Calculated properties

Within GGA-PBE, a Cu3Au-type TiZn3(111) slab (6.7 Å film) is found to have a density of states within about 0.2 eV of the Fermi energy of 0.908 states/eV per atom.
monoclinic NaNiO2 was studied in DFT-LDA, where its density of states within about 0.2 eV of the Fermi energy equals 0.248 states/eV per atom, its average band velocity magnitude at EF equals 1.380 10⁵ m/s, its spin polarisation in the vicinity of the Fermi level equals 86.14 % and its largest atomic spin magnetic moment equals 0.687 μ_B. Measurements on NaNiO2 (C2/m) find an ordered moment of 1 μB (monoclinic Jahn-Teller distorted layered structure, powder, for Ni, neutron diffraction).
α-TiCl3 was studied in rev-vdW-DF2, where its density of states within about 0.2 eV of the Fermi energy equals 0.679 states/eV per atom, its spin polarisation in the vicinity of the Fermi level equals 99.87 % and its largest atomic spin magnetic moment equals 0.834 μ_B.
Within GGA-PBEsol, a MnCoGe(11-20) slab (P63/mmc) (4.0 Å film) is found to have a density of states within about 0.2 eV of the Fermi energy of 0.886 states/eV per atom, a spin polarisation in the vicinity of the Fermi level of -11.28 % and a largest atomic spin magnetic moment of 2.787 μ_B.
Within GGA-PBEsol, RuCoGeSi (P21) is found to have a density of states within about 0.2 eV of the Fermi energy of 0.518 states/eV per atom, a spin polarisation in the vicinity of the Fermi level of -24.39 % and a largest atomic spin magnetic moment of 0.688 μ_B.
Within GGA-PBEsol, a BaScGa8(010) slab (C2/m) (4.6 Å film) (remark: doubtful) is found to have a density of states within about 0.2 eV of the Fermi energy of 0.500 states/eV per atom.
Within GGA-PBEsol, a LaMnAs(100) slab (P4/nmm) (6.0 Å film) is found to have a density of states within about 0.2 eV of the Fermi energy of 0.888 states/eV per atom, a spin polarisation in the vicinity of the Fermi level of -24.38 % and a largest atomic spin magnetic moment of 1.542 μ_B.
Within RPBE, a Ni3In(111) slab (Pm-3m) (6.5 Å film) is found to have a density of states within about 0.2 eV of the Fermi energy of 1.183 states/eV per atom, a spin polarisation in the vicinity of the Fermi level of -59.71 % and a largest atomic spin magnetic moment of 0.418 μ_B.
Within GGA-PBE, a Pd(001) slab (7.7 Å film) is found to have a density of states within about 0.2 eV of the Fermi energy of 2.059 states/eV per atom.
Within GGA-PBE, PdHfO3 (R-3) (remark: doubtful: the cell's symmetry or starting geometry may have kept it from a lower structure) is found to have a density of states within about 0.2 eV of the Fermi energy of 1.082 states/eV per atom.
A sheet of 2H-TaS2 (P63/mmc) (2 layers) was studied in MS2, where its density of states within about 0.2 eV of the Fermi energy equals 0.738 states/eV per atom.
an ordered Hf0.5Ti0.5Si(010) slab (P21/m) (7.4 Å film) was studied in DFT-LDA, where its density of states within about 0.2 eV of the Fermi energy equals 0.600 states/eV per atom.
Within DFT-LDA, the (001) surface of Al2Cu (P2/m) (6.6 Å film) is found to have a density of states within about 0.2 eV of the Fermi energy of 0.503 states/eV per atom.
Within PBE+D3(BJ), B2 AuMg (Pm-3m) is found to have a density of states within about 0.2 eV of the Fermi energy of 0.281 states/eV per atom and an average band velocity magnitude at EF of 13.37 10⁵ m/s.
Within PBE+D3(BJ), Pt3Te2 (I4/mmm) is found to have a density of states within about 0.2 eV of the Fermi energy of 0.408 states/eV per atom, a shear modulus (VRH average) of 19.35 GPa, a VRH Young's modulus of 53.30 GPa, an elastic stiffness coefficient c11 of 152.2 GPa, an elastic stiffness coefficient c12 of 112.4 GPa and an elastic stiffness coefficient c13 of 30.06 GPa.
The (11-20) surface of TiNbCN (R3m) (4.6 Å film) was studied in GGA-PBE, where its density of states within about 0.2 eV of the Fermi energy equals 0.461 states/eV per atom.
MoRu (P-6m2) was studied in GGA-PBEsol, where its density of states within about 0.2 eV of the Fermi energy equals 0.891 states/eV per atom and its average band velocity magnitude at EF equals 5.115 10⁵ m/s.
Within GGA-PBE, a L12 AlCu3(111) slab (6.4 Å film) (remark: doubtful) is found to have a density of states within about 0.2 eV of the Fermi energy of 0.538 states/eV per atom.
Cu3Au-type PtCu3 was studied in GGA-PBE, where its density of states within about 0.2 eV of the Fermi energy equals 0.427 states/eV per atom.
a Nb6AsP5(010) slab (Imm2) (10.1 Å film) was studied in GGA-PBE, where its density of states within about 0.2 eV of the Fermi energy equals 0.524 states/eV per atom.
Mo was studied in DFT-LDA, where its density of states within about 0.2 eV of the Fermi energy equals 0.631 states/eV per atom and its average band velocity magnitude at EF equals 7.846 10⁵ m/s.
Within DFT-LDA, PdIn2 (I4/mmm) is found to have a density of states within about 0.2 eV of the Fermi energy of 0.246 states/eV per atom and an average band velocity magnitude at EF of 11.21 10⁵ m/s.
rocksalt CrTe was studied in BLYP, where its density of states within about 0.2 eV of the Fermi energy equals 0.449 states/eV per atom, its average band velocity magnitude at EF equals 6.793 10⁵ m/s, its spin polarisation in the vicinity of the Fermi level equals 85.38 % and its largest atomic spin magnetic moment equals 3.715 μ_B. Measurements on CrTe (NiAs type, P63/mmc) find an ordered moment of 2.45 μB (for Cr).
a CrSi(001) slab (P213) (6.8 Å film) was studied in r²SCAN (remark: doubtful), where its density of states within about 0.2 eV of the Fermi energy equals 0.802 states/eV per atom.
Within r²SCAN, a TiW2(010) slab (Cmmm) (20.2 Å film) is found to have a density of states within about 0.2 eV of the Fermi energy of 0.929 states/eV per atom.
a PtPdGe2(010) slab (Pmc21) (6.2 Å film) was studied in r²SCAN, where its density of states within about 0.2 eV of the Fermi energy equals 0.453 states/eV per atom.
The (100) surface of ZrTiGe2Si2 (C2) (4.4 Å film) was studied in DFT-LDA, where its density of states within about 0.2 eV of the Fermi energy equals 0.462 states/eV per atom.
ZrGa2-type TiAl2 was studied in r²SCAN, where its density of states within about 0.2 eV of the Fermi energy equals 0.402 states/eV per atom.
Within DFT-LDA, rock-salt LuBi (Fm-3m) is found to have a density of states within about 0.2 eV of the Fermi energy of 0.152 states/eV per atom and an average band velocity magnitude at EF of 7.514 10⁵ m/s.
Within r²SCAN, TiMoC2 (R-3m) is found to have a density of states within about 0.2 eV of the Fermi energy of 0.318 states/eV per atom and an average band velocity magnitude at EF of 5.415 10⁵ m/s.
a SrZn2Ag(110) slab (P4/mmm) (9.7 Å film) was studied in RPBE, where its density of states within about 0.2 eV of the Fermi energy equals 0.557 states/eV per atom.
The (110) surface of Heusler TiFe2Sn (Fm-3m) (4.2 Å film) was studied in GGA-PBEsol (remark: doubtful), where its density of states within about 0.2 eV of the Fermi energy equals 1.569 states/eV per atom.